Computed values

As measured, CsBe2(BO3)F2 (R32) has an optical gap of 8.23 eV (UV absorption edge). Calculations on CsBe2(BO3)F2 (CBBF) (R32, rhombohedral) with HSE06 yield a calculated band-gap energy of 7.82 eV. Calculations on BaGaSbO (Pmc2_1, orthorhombic) with r²SCAN yield a formation energy of -1.66 eV per atom.